Calculated properties

According to r²SCAN+D3(BJ), a (110)-oriented surface of Cs₅H₄Br [C2/m, #12] (13.0 Å thick film) has a calculated bandgap of 2.68 eV.

At the r²SCAN+D3(BJ) level, Mg₃Zn₂ [Immm, #71] shows a calculated bandgap of 0.00 eV.

At the r²SCAN level, Rb₂Li₄Br₅Cl [C2, #5] shows a calculated bandgap of 4.99 eV.

According to r²SCAN, a (100)-oriented surface of ScPd₄Au [Cmmm, #65] (6.0 Å thick film) has a calculated bandgap of 0.00 eV.

According to GW (G0W0@r²SCAN), Al6P5As [C2] has a calculated bandgap of 2.42 eV.

At the GW (G0W0@r²SCAN) level, α-RbN₃ shows a calculated bandgap of 7.19 eV.

At the HSE06+D3(BJ) level, a sheet of HfSbSe4 [C2/m] (2 layers) shows a calculated bandgap of 0.00 eV.

At the r²SCAN+rVV10 level, CuO [P4₂/mmc, #131] shows a calculated bandgap of 0.00 eV.

According to HSE12s, a (110)-oriented surface of MnSn₄Te₅ [I4, #79] (6.9 Å thick film) (remark: not the ground state) has a calculated bandgap of 1.17 eV.

According to r²SCAN, a (010)-oriented surface of Sr₂IrAuIn₄ [Amm2, #38] (9.0 Å thick film) has a calculated bandgap of 0.00 eV.

According to HSE06, a (001)-oriented surface of SrGeSe₃ [C2/m, #12] (9.4 Å thick film) has a calculated bandgap of 2.60 eV.

According to r²SCAN+D4, CaFAt [P4/nmm] has a calculated bandgap of 3.73 eV.

According to HSE06, NpO₂ [Fm3̄m, #225] has a calculated bandgap of 2.53 eV. When NpO2 (Fm-3m) is measured, the band gap is 2.85 eV (film, 295 K, optical absorption).

At the HSE06 level, a (110)-oriented surface of Ti₄NO [I4₁md, #109] (12.3 Å thick film) shows a calculated bandgap of 0.00 eV.

At the SCAN level, the (101) surface of rutile SnO2 [P42/mnm] (10.7 Å film) shows a calculated bandgap of 1.14 eV. In experiments on bulk SnO2 (rutile, P42/mnm), the band gap is 3.8 eV (powder, UV-vis-NIR diffuse reflectance).

According to r²SCAN+D3(BJ), a (112̄0)-oriented surface of La₃ZnN [R3̄c, #167] (3.5 Å thick film) has a calculated bandgap of 0.00 eV.

According to HSE06, a (110)-oriented surface of Mg₃TaPd₄ [P4/mmm, #123] (8.3 Å thick film) has a calculated bandgap of 0.00 eV.

According to HSE06, MgAlInSnO₆ [R3, #146] has a calculated bandgap of 4.36 eV.

At the MS-PBEl level, a (100)-oriented surface of tetragonal CePdAl₃ (6.4 Å thick film) shows a calculated bandgap of 0.00 eV. Measurements on bulk CePdAl3 (alloy, I4mm) find a band gap of 0 eV (metallic, no gap).

According to r²SCAN, VFeMnGeN [Fmmm, #69] has a calculated bandgap of 0.00 eV.

According to PBEsol+DMFT, a (001)-oriented film of YFe₄Sn₆ (thickness: approx. 9 Å, indexing: ordered cell) has a calculated bandgap of 0.00 eV.

According to HSE06, a (100)-oriented surface of MnCoSn₄ [I422, #97] (6.4 Å thick film) has a calculated bandgap of 0.00 eV.

At the HISS level, the (100) surface of Mg5S4Se [I4/mmm] (5.6 Å film) shows a calculated bandgap of 1.18 eV.

According to PBEsol, a (010)-oriented surface of CdZn₃S₂Se₂ [Cm, #8] (4.0 Å thick film) has a calculated bandgap of 2.41 eV.

At the N12 level, a (100)-oriented surface of NbWMo [I4mm, #107] (11.1 Å thick film) shows a calculated bandgap of 0.00 eV.

At the HSE12+SOC level, a (010)-oriented surface of La₃Al₃Si [Imm2, #44] (6.6 Å thick film) shows a calculated bandgap of 0.00 eV.

According to HSE06, Ti₅Pd [Cmmm, #65] has a calculated bandgap of 0.00 eV.

According to HSE12, Ti₃FeIr₂ [P4/mmm, #123] has a calculated bandgap of 0.00 eV.

According to HSE12, a (010)-oriented surface of CsRbPdSe₂ [Imm2, #44] (7.6 Å thick film) has a calculated bandgap of 2.36 eV.

According to HSE06, the (100) surface of ScRhAu2 [I4/mmm] (9.7 Å film) has a calculated bandgap of 0.00 eV.

According to BEEF-vdW, FeRuCoNi [Fmmm, #69] has a calculated bandgap of 0.00 eV.

According to HSE06, the (11-20) surface of Ru3RhPt2 [P3m1] (6.8 Å film) has a calculated bandgap of 0.00 eV.